First-principles data

trigonal Ba$_3$O$_2$S (P$\bar{3}$m1) by PBEsol => static permittivity 65.2
hexagonal MgPrZn (P$\bar{6}$2m) by PBEsol => density of states within about 0.2 eV of the Fermi level 3.203 states/eV per atom, spin polarisation near the Fermi level 69.62 %, largest spin moment on one atom 2.184 μB
rhombohedral Zr$_2$AlC (R3m) by HSE06 => density of states within about 0.2 eV of the Fermi level 0.223 states/eV per atom, mean Fermi velocity 6.373 10⁵ m/s
hexagonal WMoSi$_2$ (P$\bar{6}$m2) by PBEsol => bulk modulus 223 GPa
cubic LiTiPdTl (F$\bar{4}$3m) by BEEF-vdW (remark: without LO-TO splitting) => top optical phonon 399 cm-1
cubic Y$_6$AlGaN$_2$ (Fm$\bar{3}$m) by r2SCAN+rVV10 => density of states within about 0.4 eV of the Fermi level 0.372 states/eV per atom
monoclinic Ba$_5$SeS$_3$Te (Cm) by rev-vdW-DF2 (remark: doubtful: it includes the strain energy of another functional's geometry) => energy of formation -2.11 eV/atom
ScIn2AlN4 (I-4) by PBEsol (remark: without LO-TO splitting) => top optical phonon 650 cm-1
monoclinic Ge$_3$Sn$_3$Se$_2$Te$_4$ (C2/m) by PET-MAD-S 1.6 (machine-learned potential) (remark: without LO-TO splitting) => top optical phonon 166 cm-1
Pb2HgZn3O6 (P3m1) by LDA => volume 14.7 Å³/atom
monoclinic PbCO$_2$Cl (C2/m), -2% biaxial strain in the (010) plane by r²SCAN => volume 16.1 Å³/atom
orthorhombic indium monosulfide (Pnnm), +1% biaxial strain in the (100) plane, other dimensions held by PBEsol => static permittivity 18.7
orthorhombic TaMoSi (Ima2) by PET-MAD-S 1.6 (machine-learned potential) => bulk modulus 195 GPa
orthorhombic Ba$_2$SnS$_4$ (Ama2) by MACE-MPA-0 (machine-learned potential) => volume 31.5 Å³/atom; vs expt.: Ba2SnS4 (Pna21): volume 29.54 Å³/atom (diffraction)
cubic Ge$_3$P$_4$ (P$\bar{4}$3m), on the lattice of Si3P4 by HSEsol => calculated smallest direct gap 0.504 eV
triclinic Cs$_2$ScInI$_4$Br$_2$ (P$\bar{1}$) by AM05 (remark: doubtful: it includes the strain energy of another functional's geometry) => energy of formation -1.40 eV/atom